DFT results

compound, symmetry, case, functional, remark, result, experiment
Ag3RuSc4, "P4/mmm, No. 123", "(110)-oriented surface, 11.5 Å film", r2SCAN+rVV10, -, electronic DOS in a window of about ±0.2 eV centered on the Fermi energy 0.798 states/eV per atom, -
AgBO2, "I-42d, No. 122", "(110)-oriented surface, 14.8 Å film", revTPSS, -, electron affinity χ 4.25 eV, -
zinc-blende CdTe, F-43m, "Si substituting for Te, 25% Si", HSE06 hybrid DFT, -, calculated largest spacing between adjacent energy levels near the Fermi level 1.404 eV; calculated gap between the highest occupied and lowest unoccupied levels 0.000 eV, undoped CdTe (F-43m): band gap 1.5 eV (bulk)
In2PSb, -, "(110) slab, about 9 Å thick", HSE06 hybrid DFT, -, electron affinity χ 3.64 eV, -
Sc2AsSb, "P4/mmm, No. 123", "(110)-oriented surface, 16.9 Å film", optB86b-vdW, doubtful: it includes the strain energy of another functional's geometry, specific surface energy 0.74 J/m^2, -
CuAgCs2O4, "Amm2, No. 38", "(010)-oriented surface, 13.0 Å film", HSE06 hybrid DFT, -, calculated Eg 2.58 eV, -
FeLaSi2, "Cmcm, No. 63", -, r2SCAN+rVV10, -, electronic DOS in a window of about ±0.2 eV centered on the Fermi energy 0.503 states/eV per atom, -
HgInPd10Se2, "I4/mmm, No. 139", -, PET-MAD-S 1.6 (machine-learned potential), -, bulk modulus B0 132 GPa, -
In3AsS2, Immm, "(001) surface, 11.9 Å film", HSE06 hybrid DFT, -, electronic DOS in a window of about ±0.2 eV centered on the Fermi energy 0.263 states/eV per atom, -
alpha-YC2, -, -, DFT (PBEsol), -, atomic volume 13.5 A^3/atom, volume 13.95 Å³/atom (diffraction)
MnK2Cl6, "Fm-3m, No. 225", "F_Cl center, 1 in 24", RS-DDH, -, calculated gap between the highest occupied and lowest unoccupied levels 2.662 eV; total spin magnetic moment of the cell 12 μ_B; largest atomic spin magnetic moment 3.290 μ_B, -
InTi2S, "R3m, No. 160", "neutral O_i center, 28-atom cell, from the pure elements", r2SCAN meta-GGA, -, defect formation energy -3.18 eV, -